1. K2CoTiO4 (Pmm2), at 8 GPa: DFT (PBEsol) mean atomic volume 11 Å³ per atom
2. Cd2STe (P-4m2): PW91 mean atomic volume 30 Å³ per atom
3. FePtNi2 (P-3m1): PET-OMat-S (machine-learned potential) mean atomic volume 13 Å³ per atom
4. GeTeO4 (Cmmm), at 15 GPa: DFT (PBEsol) mean atomic volume 11 Å³ per atom
5. InGaAsP (Pmm2): DFT-LDA mean atomic volume 23 Å³ per atom
6. SrPrCo3O7 (P21): PBE+U mean atomic volume 14 Å³ per atom
7. Sc6InN7 (R-3m), +3% biaxial strain in the (0001) plane: DFT (PBEsol) mean atomic volume 12 Å³ per atom
8. MgCd2ZnS4 (P3m1), -1% uniaxial strain along [1-100]: PET-OMat-S (machine-learned potential) mean atomic volume 24 Å³ per atom
9. ZrTi2Zn2Sn2 (Fmmm), -3% biaxial strain in the (010) plane: PET-OMAD-S (machine-learned potential) mean atomic volume 17 Å³ per atom
10. ordered Sc0.75In0.25N (C2/m), -1% biaxial strain in the (001) plane: DFT (PBEsol) mean atomic volume 11 Å³ per atom
11. Ru2CoNi (P2/m): WC mean atomic volume 12 Å³ per atom
12. chalcopyrite CuGaTe2 (I-42d): DFT (PBE) mean atomic volume 28 Å³ per atom
13. ordered GeSe0.2Te0.8 (R3m): DFT (PBEsol) mean atomic volume 29 Å³ per atom
14. LaScIr4 (F-43m): optB88-vdW mean atomic volume 18 Å³ per atom
15. Sc2AlN3 (P-3m1), P-3m1 order with 33% unlike pairs: MACE-MPA-0 (machine-learned potential) mean atomic volume 11 Å³ per atom
16. BaPbHfZrO6 (I-4): MACE-MPA-0 (machine-learned potential) mean atomic volume 15 Å³ per atom
17. hcp Ru (P63/mmc), at 16 GPa: EAM (force field) mean atomic volume 13 Å³ per atom; vs lab value: Ru (P63/mmc) at ambient pressure: volume = 13.55 Å³/atom (diffraction)
18. zinc blende aluminium phosphide (F-43m): DFT (PBE) mean atomic volume 21 Å³ per atom
19. PtSeTe (P3m1), at 2 GPa: vdW-DF2 (remark: doubtful: it relaxed to a cell whose proportions differ from the given one's by over 8%) mean atomic volume 26 Å³ per atom
20. Fe (Fm-3m): DFT (r2SCAN) (remark: doubtful) mean atomic volume 10 Å³ per atom; vs lab value: volume = 11.58 Å³/atom (diffraction)
21. ordered Sn0.5Ge0.25Si0.25 (P3m1), +3% uniaxial strain along [0001]: PET-OMAD-S (machine-learned potential) mean atomic volume 28 Å³ per atom
22. HfSSe (P3m1): DFT-LDA mean atomic volume 22 Å³ per atom
23. HfPtS4 (P2/m): rVV10 mean atomic volume 21 Å³ per atom
24. ordered Sc0.5In0.5N (R-3m), -0.8% biaxial strain in the (0001) plane: PW91 mean atomic volume 12 Å³ per atom
25. ZrCuPb (P63/mmc): DFT (PBE) mean atomic volume 20 Å³ per atom
26. kalsilite KAlSiO4 (P31c), -1% biaxial strain in the (0001) plane: DFT (PBEsol) mean atomic volume 14 Å³ per atom; vs lab value: unstrained KAlSiO4 (P31c): volume = 14.32 Å³/atom (diffraction)
27. Ni3CuIn2 (P-6m2): DFT-LDA mean atomic volume 13 Å³ per atom
28. Cu2Ta2O7 (C2): DFT (PBE) mean atomic volume 19 Å³ per atom
29. hafnia (P42/nmc): revPBE mean atomic volume 12 Å³ per atom; vs lab value: HfO2 (P21/c): volume = 11.53 Å³/atom (diffraction)
30. Mg5Zn2O7 (R-3m), +4.5% uniaxial strain along [11-20]: SevenNet-l3i5 (machine-learned potential) mean atomic volume 10 Å³ per atom
31. Zn3GeO4 (R3m), +1.5% biaxial strain in the (0001) plane: r2SCAN+rVV10 mean atomic volume 12 Å³ per atom
32. Zr3CN2 (Immm): DFT (PBE) mean atomic volume 12 Å³ per atom